DFT results

Compound & Symmetry & Case & Method & Remark & Result & expt. \\
\hline
YMn2GeSi & I4mm, tetragonal & - & vdW-DF & - & formation energy -0.50 eV per atom & - \\
MgAl2TiO6 & R-3, rhombohedral & - & PET-OMat-S (machine-learned potential) & - & bulk modulus 134 GPa & - \\
ordered BeZn1.5Cd0.5SeTe2 & C2, monoclinic & uniaxially strained by -1% along [100] & DFT-PBEsol & - & energy relative to the unstrained cell 0.376 meV/atom; uniaxial stress, positive in tension -0.479 GPa & - \\
YPdP & F-43m, cubic & - & DFT (LDA) & - & electron effective mass 0.40 electron masses & - \\
TbSH & P4/nmm, tetragonal & - & DFT-r2SCAN & - & magnetic moment 2.00 μB per atom & - \\
CaCdZn2Te4 & R3m & - & DFT-PBEsol & without LO-TO splitting & highest zone-center phonon 230 cm⁻¹ & - \\
AgSnGaF6 & P3 & +1.5% biaxial strain in the (0001) plane & HSE06+BSE & - & binding energy of the lowest direct exciton 2.452 eV; energy of the lowest bright exciton 4.428 eV; refractive index at 589 nm with excitons 1.853 & - \\
gamma-nickel orthosilicate & - & - & LDA+U & - & largest spin moment on one atom 1.753 μB & Ni2SiO4 (Pnma): ordered moment 2.03 μB (for Ni, 2 K, neutron powder diffraction) \\